compound & symmetry & system & functional & remark & result & observed \\
\hline
Zn5S3Se2 & R3m & -0.75% uniaxial strain along [0001] & mBJ & - & direction-averaged hole mass mh (harmonic mean) 0.564 m_e & - \\
C₂₂H₈NiO₆S₁₂ & P2₁/c & under an applied pressure of 1.5 GPa & HSE06+D3(BJ) & doubtful: the result may have an error that comes from the set-up or the analysis & direction-averaged hole mass mh (harmonic mean) 1.601 m_e & - \\
AgNbO₆W & P4̄2₁m & - & MS2 & doubtful & direction-averaged hole mass mh (harmonic mean) 4.670 m_e & - \\
Nb₂O₅ & C2/m & shear strain of +2.25% between the [100] and [010] directions & LMBJ & - & direction-averaged hole mass mh (harmonic mean) 1.549 m_e & - \\
tungstenite (S₂W) & P6₃/mmc & shear strain of +3.6% between the [112̄0] and [11̄00] directions & r2SCAN+rVV10 & - & direction-averaged hole mass mh (harmonic mean) 0.698 m_e & S2W (single layer, P63/mmc): hole mass = 0.4 m_e (monolayer, film, 110 K, ARPES) \\
C₁₈H₄I₄N₄S₄ & P1̄ & under an applied pressure of 2 GPa & r2SCAN+D3(BJ) & - & direction-averaged hole mass mh (harmonic mean) 2.158 m_e & - \\
NbO₉TaZn₄ & P3c1 & - & DFT-r2SCAN & doubtful & direction-averaged hole mass mh (harmonic mean) 1.479 m_e & - \\
As₆BiRb₃Se₁₂ & P3̄ & - & DFT-PBEsol & - & direction-averaged hole mass mh (harmonic mean) 1.190 m_e & - \\
Hg₃PbSe₃Te & Pmm2 & - & DFT-r2SCAN & - & direction-averaged hole mass mh (harmonic mean) 1.393 m_e & - \\
sanmartinite (O₄WZn) & - & under an applied pressure of 5 GPa & DFT-PBEsol & doubtful & direction-averaged hole mass mh (harmonic mean) 1.039 m_e & - \\
GeN₈Si₂Zr₃ & Cm & under an applied pressure of 10 GPa & DFT-PBEsol & - & direction-averaged hole mass mh (harmonic mean) 0.930 m_e & - \\
Cd₃KLiO₄ & Cm & - & DFT-r2SCAN & - & direction-averaged hole mass mh (harmonic mean) 0.938 m_e & - \\
PtS2Cl6 & P-1 & - & DFT (LDA) & doubtful & direction-averaged hole mass mh (harmonic mean) 2.600 m_e & - \\
C₁₀H₁₀F₆IN₂P & C2/m & - & r2SCAN+D3(BJ) & doubtful & direction-averaged hole mass mh (harmonic mean) 1.662 m_e & - \\
Cs₂HgTe₂ & C2/m & - & DFT-PBEsol & - & direction-averaged hole mass mh (harmonic mean) 0.640 m_e & - \\
LaLuO₉Y₄ & Cm & - & SCAN & doubtful & direction-averaged hole mass mh (harmonic mean) 3.574 m_e & - \\
wurtzite-stannite Cu₂MgSe₄Si & - & - & BLYP & - & direction-averaged hole mass mh (harmonic mean) 0.442 m_e & - \\
Ca₂Hf₇O₁₆ & R3̄ & - & DFT-PBEsol & - & direction-averaged hole mass mh (harmonic mean) 3.277 m_e & - \\
C6H7NO3 & P21/m & - & HSE03 & doubtful & direction-averaged hole mass mh (harmonic mean) 2.460 m_e & - \\
CsCu₂P & I4₁/amd & - & DFT-r2SCAN & doubtful & direction-averaged hole mass mh (harmonic mean) 1.065 m_e & - \\
Ag2CdSnSe2Te2 & C2 & - & mBJ & - & direction-averaged hole mass mh (harmonic mean) 0.312 m_e & - \\
MgZn5Te6 & P3m1 & - & DFT-PBEsol & - & direction-averaged hole mass mh (harmonic mean) 0.253 m_e & - \\
SiSn & I4̄ & -0.8% biaxial strain parallel to (001) & BEEF-vdW & - & direction-averaged hole mass mh (harmonic mean) 0.076 m_e; energy relative to the unstrained structure 1.115 meV/atom; avg. in-plane stress (+ = tension) -0.801 GPa & - \\
Al₂Ga₃InN₆ & C222 & - & DFT-PBEsol & - & direction-averaged hole mass mh (harmonic mean) 0.428 m_e; Hill-averaged shear modulus GH 96.17 GPa; Young's modulus (Voigt–Reuss–Hill average) 245.3 GPa; isotropic Poisson ratio (VRH) 0.276; Vickers hardness (empirical model) 14.52 GPa & - \\
AgAlO₈Se₂ & C2/m & under an applied pressure of 6 GPa & DFT-PBEsol & doubtful & direction-averaged hole mass mh (harmonic mean) 1.883 m_e & - \\
theta-Al₂O₃ & C2/m & - & mBJ & - & direction-averaged hole mass mh (harmonic mean) 4.133 m_e & - \\
HgSe₃Zn₂ & P1 & lattice parameters set to Zn₂HgS₃ values & DFT-r2SCAN & doubtful & direction-averaged hole mass mh (harmonic mean) 0.669 m_e & - \\
C12H18Cd2Cl4N6Se2 & P-1 & - & vdW-DF3-opt2 & doubtful & direction-averaged hole mass mh (harmonic mean) 2.913 m_e & - \\
F₃NS & Pnma & under an applied pressure of 6 GPa & v2-sregTM & - & direction-averaged hole mass mh (harmonic mean) 2.100 m_e & - \\
AsF₆Mo & R3̄ & - & mBJ & - & direction-averaged hole mass mh (harmonic mean) 3.056 m_e; largest local spin magnetic moment μ_spin 2.674 Bohr magnetons & - \\
Al₅PSb₄ & R3m & +1.5% equibiaxial strain in (0001), other strain components zero & OFR2 & - & direction-averaged hole mass mh (harmonic mean) 0.209 m_e & - \\
BaK₂Se₄Si & I4̄2m & - & PBEsol+D3 & - & direction-averaged hole mass mh (harmonic mean) 0.943 m_e & - \\